Calculated properties

Within r2SCAN+rVV10, hexagonal BaCu (P6₃/mmc, No. 194) is found to have a formation energy of -0.02 eV per atom.

Within HSE06, hexagonal YNb₃O₆ (P6̄2m, No. 189) is found to have a calculated lowest direct bandgap of 2.24 eV.

tetragonal BeGeAs₂ (I4̄2d, No. 122) was studied in G0W0 with the Wannier-Mott model (from r2SCAN) (remark: with the binding by the Wannier-Mott model), where its lowest direct exciton energy (G0W0+BSE) equals 1.86 eV.

Within HSE06, tetragonal KNa₂Mg₂F₇ (I4/mmm, No. 139) is found to have a calculated lowest direct bandgap of 8.71 eV.

trigonal indium metal (P3̄m1, No. 164) (NM calculation) was studied in r2SCAN+rVV10, where its formation energy equals 0.03 eV per atom.

Hydrogen in an interstitial position in monoclinic trizirconium tetranitride (C2/m, No. 12) was studied in r²SCAN, where its lattice volume expansion due to a single hydrogen interstitial equals -0.6 Å^3 and its Δμ_tot of the cell upon incorporation of a single H atom equals 0.00 Bohr magnetons.

Within r²SCAN, a (110)-oriented surface of tetragonal Ba₃O(CO₄) (I4/mcm, No. 140) is found to have a surface energy of 0.65 J/m².

Within HSE06, rhombohedral CaHf₂(CN₂)₂N₂ (R3̄m, No. 166) is found to have a calculated lowest direct bandgap of 3.82 eV and a bandgap calculated with spin–orbit coupling (SOC) of 3.75 eV.

Within r²SCAN, monoclinic CoSi₃P₃ (Cm, No. 8) is found to have a calculated band gap E_g of 0.84 eV. Experimentally, CoSi3P3 (P21) has a band gap of 1.46 eV (powder, diffuse reflectance).

Within r²SCAN, tetragonal NaPd₈Se₄Br₈ (P4̄m2, No. 115) is found to have an average volume per atom of 26.1 Å³/atom.

cubic VMo (Pm3̄m, No. 221) was studied in PBEsol, where its formation energy equals -0.12 eV per atom.

calcite-type InBO3 (R-3c) was studied in a search for surface states (r2SCAN), where its calculated band gap of the surface at the semilocal level equals 2.87 eV.

Within r2SCAN+rVV10, RbCu2TaSe4 (I-4m2) is found to have a calculated density of 5.11 g/cm³, an energy relative to the most stable decomposition products of 39 meV/atom and an atomization energy per atom of 4.35 eV per atom.

rhombohedral CsBa₂La₁₈Cu₃₂Au₆ (R3̄m, No. 166) was studied in r²SCAN, where its formation energy equals -0.29 eV per atom.

Within HSEsol, monoclinic K₅Pb₃CuI₁₂ (Pm, No. 6) is found to have a formation energy of -1.09 eV per atom.

orthorhombic MgNb₂O₄ (Pbcn, No. 60) was studied in r²SCAN, where its G-modulus equals 110 GPa and its tensile modulus equals 272 GPa.